Q: What does SevenNet-0 (machine-learned potential) give for Zr3Al2O (P4132)?
A: The bulk modulus is 155 GPa.

Task: estimate the DFT-PBEsol result for orthorhombic CrMnTi<sub>2</sub>Zr<sub>2</sub> (Cmcm).
Answer: bulk modulus 145 GPa

Q: What does PET-MAD-S 1.6 (machine-learned potential) give for monoclinic Au<sub>7</sub>Ca<sub>3</sub>Pd<sub>2</sub> (C2/m)?
A: The bulk modulus is 102 GPa.

Task: estimate the DFT-PBEsol result for monoclinic AgCuGa<sub>2</sub>Se<sub>2</sub>Te<sub>2</sub> (C2).
Answer: bulk modulus 58 GPa

Task: estimate the DFT-HSE06 result for Cu3Ta2O8 (P-1) (remark: not the ground state).
Answer: bulk modulus 121 GPa

Q: What does DFT-PBEsol give for Rb4GaI5 (I4)?
A: The bulk modulus is 12 GPa.

Q: What does DFT-PBEsol give for orthorhombic Ca<sub>2</sub>O<sub>4</sub>V (Pbam)?
A: The bulk modulus is 142 GPa.

Task: estimate the DFT-HSE06 result for α-PbO2-type GeO2 (Pbcn).
Answer: bulk modulus 267 GPa
In the lab, it shows a bulk modulus of 256 GPa (powder, diamond-anvil X-ray diffraction).